## wurtzite MgO in #186
r2SCAN+D4 results
remark: without LO-TO splitting
highest Γ-point phonon frequency: 542 cm-1
measured: MgO (rocksalt, Fm-3m): highest zone-centre phonon = 396.5 cm⁻¹ (single crystal, 295 K, infrared reflectance)

## Sn$_3$CdHgSe$_5$ in #8
DFT-PBE results
calculated density: 6.652 g/cm³
average nearest-neighbor distance ⟨d$_{NN}$⟩: 2.860 Å
unit-cell parameter a: 13.86 Å
unit cell dimension b: 4.215 Å
unit cell dimension c: 10.27 Å
cell angle beta (conventional cell): 117.7 deg

## MgHfO$_3$ in #221
DFT-PBE results
calculated density: 6.181 g/cm³
average nearest-neighbor distance ⟨d$_{NN}$⟩: 2.203 Å
unit-cell parameter a: 4.069 Å
average nearest-neighbor distance at the 12-coordinate Mg site: 2.877 Å

## NbCo in #221, +0.5% strain applied along the [111] axis
DFT-PBEsol results
atomic volume: 14.0 Å3/atom

## Ge$_2$BiGa$_3$S$_8$ in #21
DFT-PBE results
heat of formation: -0.28 eV per atom

## Sn$_3$GeSi$_3$ in #8
DFT-PBEsol results
heat of formation: 0.10 eV per atom

## Pt$_6$ZnSn in #123, +2.4% strain applied along the [001] axis
DFT-PBE results
average DOS within approximately ±0.2 eV of the Fermi level: 0.730 states/eV per atom
E$_{strained}$ − E$_{unstrained}$: 4.439 meV per atom
uniaxial stress (tension positive): 3.729 GPa

## TaSiCSn in #156, constrained to the GeSiCSn lattice
DFT-PBEsol results
average DOS within approximately ±0.2 eV of the Fermi level: 0.619 states/eV per atom

## alpha-NaOH, -4.5% strain applied along the [010] axis
HSE06@PBE results
calculated band-gap energy: 4.72 eV

## GeIn$_2$Te$_4$ in #166
DFT (LDA) results
lowest ω$_{opt}$(Γ) (< 0 if imaginary): 35.62 cm-1

## Cs$_4$ZnHgCl$_8$ in #6
r2SCAN+rVV10 results
remark: doubtful
direction-averaged hole mass m$_h$ (harmonic mean): 1.326 m₀

## Li2Pt7Pd7 in Cm, +0.8% biaxial strain in the (010) plane
DFT-PBE results
longest Li–X distance (X = first-shell neighbor): 2.827 Å
ε$_{zz}$ (z normal to the (010) plane): -0.633 %